With PBEsol, we obtain for TaVN₂ [P3m1, No. 156] (at 4.5 GPa) an average volume per atom of 11.4 Å³ per atom. With PET-MAD-S 1.6+D3(BJ) (machine-learned potential), we obtain for NaTaO3 [Pnma] (at 8 GPa) an average volume per atom of 11.0 Å³ per atom. Experimentally, NaTaO3 (Pnma) at ambient pressure has a volume of 11.74 Å³/atom (diffraction). Calculations on TiVSi₄ [Amm2, No. 38] (-3% uniaxial strain along [001]) with PET-OMat-S (machine-learned potential) yield an average volume per atom of 13.5 Å³ per atom. Calculations on ordered W₀.₈Mo₀.₂N [P6̄m2, No. 187] (-1% biaxial strain in the (0001) plane) with LAK yield an average volume per atom of 10.2 Å³ per atom. Calculations on Au6CdZrSe6 [R3] (at 6 GPa) with PBEsol yield an average volume per atom of 19.9 Å³ per atom. Calculations on 4H-SiC with r2SCAN yield an average volume per atom of 10.4 Å³ per atom. Experimentally, SiC (24-layer polytype, R3m) has a volume of 10.37 Å³/atom (diffraction). With PET-OMAD-S (machine-learned potential), we obtain for ferroelectric LiNbO₃ (-1.5% uniaxial strain along [11-20]) an average volume per atom of 10.4 Å³ per atom. In experiments on unstrained LiNbO3 (R3c), the volume is 10.55 Å³/atom (diffraction). Calculations on AuZn2 [I4/mmm] with PBEsol yield an average volume per atom of 15.0 Å³ per atom. With PET-OMat-S (machine-learned potential), we obtain for ordered Sn₀.₅Si₀.₅O₂ [C2, No. 5] an average volume per atom of 18.8 Å³ per atom. With PET-OMAD-S (machine-learned potential), we obtain for ordered Na₀.₅Li₀.₅Sn₂As₂ [P2/m, No. 10] (-0.8% biaxial strain in the (001) plane) an average volume per atom of 24.0 Å³ per atom. Calculations on ordered Rb₀.₅Na₀.₅LiO [Pmn2₁, No. 31] (+1.2% uniaxial strain along [001]) with PBEsol yield an average volume per atom of 15.9 Å³ per atom. Calculations on ordered Sc₀.₅Al₀.₅N [P3̄m1, No. 164] with PET-OMat-S (machine-learned potential) yield an average volume per atom of 10.0 Å³ per atom. Calculations on CuInCl₄ [Cmmm, No. 65] (at 6 GPa) with MACE-MPA-0 (machine-learned potential) yield an average volume per atom of 21.2 Å³ per atom. Calculations on Li₂MgTl [Fm3̄m, No. 225] with SCAN yield an average volume per atom of 18.0 Å³ per atom. As measured, it has a volume of 19.68 Å³/atom (diffraction). With PBEsol, we obtain for ordered Hf₀.₇₅Zr₀.₂₅S₂ [P4̄m2, No. 115] an average volume per atom of 19.9 Å³ per atom. With PET-OMat-S (machine-learned potential), we obtain for B1 BaO an average volume per atom of 22.1 Å³ per atom.